Computed values

compound	space group	case	measured	method	remark	result
AuCuF6	P21/c	-	-	r²SCAN	-	volume 14 Å³/atom
RhCoNb₂	C2/m, no. 12	-	-	SevenNet-l3i5 (machine-learned potential)	-	volume 15 Å³/atom
NiNa₂O₂	Cmc2₁, no. 36	V_O⁰ center (6-fold site), pure-element reservoirs, 30-atom supercell	-	HSE	doubtful: it includes the strain energy of another functional's geometry	formation energy 4.5 eV
InCdSbS	R3m, no. 160	(112̄0)-oriented surface, 6.6 Å thick	-	PBEsol+D3(BJ)	-	electron affinity 3.8 eV
CaPd4Bi2	P42/mnm	(100) surface, 4.0 Å film	-	r²SCAN	-	mean distance to the nearest neighbour 2.754 Å; distance between the film's outermost nuclei 3.585 Å; shortest distance between two atoms 2.615 Å
SnCd₂MgO₄	Amm2, no. 38	Mgᵢ⁰ center, 32-atom supercell	-	DSH	-	calculated gap between filled and empty levels 0.000 eV; net spin moment of the cell 0.000 μB; largest spin moment on one atom 0.000 μB
ZnTe	F-43m	Be substituting for Zn, 1 in 16	-	HSE	-	lattice constant a 6.112 Å; mean distance from the doped site to its 4 nearest neighbours 2.481 Å; change in volume per atom -1.597 %
CuCaO₂	P4/mmm, no. 123	-	-	MS-PBEl	-	density of states within about 0.4 eV of the Fermi level 0.173 states/eV per atom
La2OS2	Cmc21	-	-	r²SCAN	-	volume 23 Å³/atom
IrFeO₄	I4₁md, no. 109	-	-	GGA-PBEsol	-	density of states within about 0.4 eV of the Fermi level 0.529 states/eV per atom; largest spin moment on one atom 1.063 μB
MoReV₂S₈	Pmm2, no. 25	Mo_V⁰ center (site 1 of 2), pure-element reservoirs, 24-atom supercell	-	vdW-DF-cx	doubtful: it includes the strain energy of another functional's geometry	formation energy -0.1 eV
MnB₂GeO₆	R3̄, no. 148	Cd_B center, 1 in every 8 substituted	-	MS-PBEl	doubtful: it includes the strain energy of another functional's geometry	substitution energy 6.5 eV
YbIr2	Fd-3m	-	volume 17.37 Å³/atom (diffraction)	SevenNet-l3i5 (machine-learned potential)	-	volume 18 Å³/atom
InZnBa₂	-	(110) thin film, roughly 14 angstroms thick	-	HSE	-	density of states within about 0.2 eV of the Fermi level 0.743 states/eV per atom
hexagonal yttria	P3̄m1, no. 164	(101̄1)-oriented surface, 16.6 Å thick	Y2O3 (cubic, Ia-3): mean surface energy 1.66 J/m² (surface enthalpy)	r2SCAN+D3(BJ)	-	surface energy 2.3 J/m2
Pb₆AgZnLa₁₀	P3̄1m, no. 162	-	-	r2SCAN+SOC	-	volume 32 Å³/atom
Au₂CaBa₃O₄Cl₂	Pm, no. 6	-	-	GGA-PBEsol	-	static dielectric constant 10
Al₃GaAsPSb₂	Cm, no. 8	-	-	TM	-	formation energy -0.2 eV/atom
AlSr₂BaO	P4/mmm, no. 123	-	-	HSE	-	calculated band gap 0.0 eV
MoV₄	-	(0001) thin film, parent-cubic {111} orientation, thickness of about 9 Å, with replacement of the outermost vanadium by tantalum	-	r²SCAN	-	calculated band gap 0.0 eV
Pb₂GeBr₆	P3̄1m, no. 162	-	-	DD-RSH-CAM	-	calculated widest gap near the Fermi level 3.590 eV; calculated gap between filled and empty levels 3.590 eV
Sn₈Cu₃Au₅	P3m1, no. 156	-	-	r²SCAN	-	lattice constant a 4.284 Å; lattice constant c 21.41 Å
Bi₃Te₂Se₂	C2/m, no. 12	(110)-oriented surface, 8.3 Å thick	-	HSE	-	ionization energy 4.5 eV
β-cristobalite silica	I4̄2d, no. 122	Be_Si center, 1 in every 16 substituted	undoped SiO2 (phase not stated): band gap 9.0 eV (300 K)	HSE	-	calculated widest gap near the Fermi level 5.091 eV; calculated gap between filled and empty levels 2.069 eV; net spin moment of the cell 2 μB; largest spin moment on one atom 0.396 μB